First-principles data

Crystal, Symmetry, System, Method, Remark, Result, observed
AuGeTaO₅, C2/c, -, v2-sregTM, -, hole mass (harmonic mean over directions) 3.617 m_e, -
α-GeSe, Pnma, -1.5% biaxial strain in the (001) plane, r²SCAN, -, computed smallest direct gap 1.040 eV, "unstrained GeSe (Pnma): smallest direct gap = 1.15 eV (single crystal, room-temperature absorption)"
SrZnGa, Imm2, -, N12, -, density of states within about 0.2 eV of the Fermi level 0.496 states/eV per atom, -
sodium aluminum indium iodide Na₄AlInI₆, C2/m, -, GGA-PBEsol, doubtful: it relaxed to a cell whose proportions differ from the given one's by over 8%, mean electronic relative permittivity 5.294; long-wavelength refractive index (mean over directions) 2.301, -
magnesium cadmium oxide Mg₃CdO₄, C2/m, -, LDA, -, hole mass (harmonic mean over directions) 1.216 m_e, -
Cu₄Zn₂Si₂Se₅S₃, P1, -, GW (G₀W₀@HSE06), -, computed smallest direct gap 2.181 eV, -
rock-salt MgSe, -, under uniaxial strain of -1.2% in the [001] direction, r²SCAN, -, volume 20.3 Å³ per atom, -
Cd₂BeSeTe₂, Imm2, -, r²SCAN, without LO-TO splitting, top optical phonon 434 cm⁻¹, -
BaGeS₂, Pm, -, r²SCAN, -, energy of formation -1.40 eV per atom, -
BiSb₃Se₄Te₂, Cm, -, r2SCAN+rVV10, -, lattice constant a 19.98 Å; lattice constant b 4.139 Å; lattice constant c 7.182 Å; density 6.450 g/cm³; mean distance to the nearest neighbour 2.889 Å; β of the conventional cell 96.87 °, -
TiRhPtAu, Pmmm, on the lattice of ZrRhPtAu, WC+SOC, "doubtful: the average over energy may be far from the value at the Fermi level itself, and can even change the other way", density of states within about 0.2 eV of the Fermi level 0.464 states/eV per atom, -
barium beryllium nitride Ba₂BeN₂, I4/mmm, under uniaxial strain of +1.5% in the [100] direction, MACE-MPA-0 (machine-learned potential), -, "energy relative to the unstrained cell 0.896 meV/atom; uniaxial stress, positive in tension 0.924 GPa", -